Calculated properties

rVV10 run on VMo3Te5S3 (Pm) finished: volume per atom = 23.3 A^3/atom
PET-OMat-S (machine-learned potential) run on Zr2AlC MAX phase (P63/mmc) finished: volume per atom = 17.4 A^3/atom
SevenNet-l3i5 (machine-learned potential) run on tetragonal WSi2 (I4/mmm) finished: volume per atom = 13.7 A^3/atom [observed: volume 13.48 Å³/atom (diffraction)]
DFT (LDA) run on CuSnO2 (P4mm) finished: volume per atom = 14.6 A^3/atom
PBE+D3(BJ) run on ZrSnS2Se2 (Pm) finished: volume per atom = 23.9 A^3/atom
MACE-MPA-0 (machine-learned potential) run on In2Ga3As5 (C2) finished: volume per atom = 26.1 A^3/atom
DFT (PBE) run on Li2ClBr (P4/mmm) finished: volume per atom = 19.0 A^3/atom
DFT (PBE) run on TaBi (I4_1md) finished: volume per atom = 23.2 A^3/atom